First-principles data

tetragonal RbTlCl4 in No. 88 by r²SCAN → density 3.59 g/cm³, energy above competing phases -2 meV/atom, cohesive energy 2.72 eV/atom
orthorhombic neodymium orthochromite in No. 62 by r²SCAN+U (remark: 4f moments left out) → magnetic moment 0.00 μB per atom
rhombohedral PbHfF6 in No. 166 by HSE → formation energy -3.32 eV per atom
monoclinic Ag2ZnSiO4 in No. 7 by r²SCAN → volume 13.0 Å³ per atom; vs measured: volume 12.98 Å³/atom (diffraction)
Cs2AgNbSe4 in Fddd by HSE → volume 36.8 Å³ per atom; vs measured: volume 34.89 Å³/atom (diffraction)
tetragonal AlV2S4 in No. 119 by r²SCAN → formation energy -1.28 eV per atom
triclinic AgMgZnF7 in No. 1 by r²SCAN → formation energy -2.37 eV per atom
UCuSn in P63/mmc by GGA-PBE → magnetic moment 0.92 μB per atom
trigonal CaGe2Cl4 in No. 164 by HSE → calculated band gap 1.19 eV
cubic Li2PdBi in No. 216 by GGA-PBE → magnetic moment 0.00 μB per atom
double perovskite Ba2YSbO6 in No. 225 by GGA-PBE → formation energy -2.66 eV per atom
KLiGeF6 in P312 by HSEsol → calculated least direct gap 9.04 eV, density 3.03 g/cm³, energy above competing phases -8 meV/atom